Simulation summary

hexagonal CrPb (P63/mmc) | r²SCAN (remark: not the ground state) | density of states within about 0.2 eV of the Fermi level: 0.636 states/eV per atom | mean Fermi velocity: 5.611 10⁵ m/s | spin polarisation near the Fermi level: -5.16 % | largest spin moment on one atom: 3.657 μB
tetragonal ordered SrZr0.5Ti0.5O3 (P4/mmm) | r²SCAN | volume: 13.1 Å³ per atom
Bi2S3, atomically thin sheet | PBE+D4 | hole mass (harmonic mean over directions): 1.424 m_e
trigonal Hf2Zr3TiN6 (P3m1), -3.6% biaxial strain in the (0001) plane | PBEsol | volume: 10.8 Å³ per atom
CaZnBr4, atomically thin sheet | PBEsol | electron affinity: 3.92 eV
monoclinic ordered Ge0.75Si0.25O2 (C2/m) | r²SCAN | electron effective mass: 0.30 electron masses
cubic NbN (Fm-3m) | RPBE | volume: 10.9 Å³ per atom; vs experiment: volume = 10.57 Å³/atom (diffraction)
Rh5Ga2As (Pbam), +0.5% biaxial strain in the (100) plane | PBEsol | lattice constant a: 5.352 Å | lattice constant b: 10.18 Å | lattice constant c: 4.044 Å | density: 10.98 g/cm³ | mean distance to the nearest neighbour: 2.461 Å | shortest distance from Ga to its first shell of neighbours: 2.475 Å